First-principles data

VMn2Si in P4/mmm, no. 123, under biaxial strain of +3% in the (001) plane | vdW-DF2 | volume: 12 Å^3/atom
CsCrTe2 in R3m, at 2 GPa | DFT (LDA) | volume: 28 Å^3/atom
Ta3O8 in Pmma, +1.5% uniaxial strain along [010] | SevenNet-l3i5 (machine-learned potential) | volume: 14 Å^3/atom; vs experimental value: unstrained Ta3O8 (Pmma): volume 13.02 Å³/atom (diffraction)
Fe4CoGa5 in P4/mmm | DFT (PBEsol) | volume: 12 Å^3/atom
Co3AgAl4 in Im-3m, no. 229 | DFT (PBEsol) | volume: 12 Å^3/atom
BaCr2O5 in Pmmn, no. 59, +4.5% uniaxial deformation along [001] | DFT (PBEsol) | volume: 14 Å^3/atom
Ta2CrCo in P4/mmm | HISS | volume: 14 Å^3/atom
V6Zn2N in P4/mmm, no. 123 | DFT (PBEsol) | volume: 12 Å^3/atom
LaAu2CdGa2 in P-3m1, no. 164, -1.5% uniaxial deformation along [0001] | DFT (r2SCAN) | volume: 21 Å^3/atom
Sc2InGaO6 in R-3, no. 148, ordered, space group R-3, 67% unlike pairs | MACE-MPA-0 (machine-learned potential) | volume: 12 Å^3/atom
Ti4CuAl in P4/mmm, no. 123 | DFT (PBEsol) | volume: 16 Å^3/atom
CrWN2 in Pmm2, no. 25, under biaxial strain of +1.6% in the (001) plane | DFT (r2SCAN) | volume: 9 Å^3/atom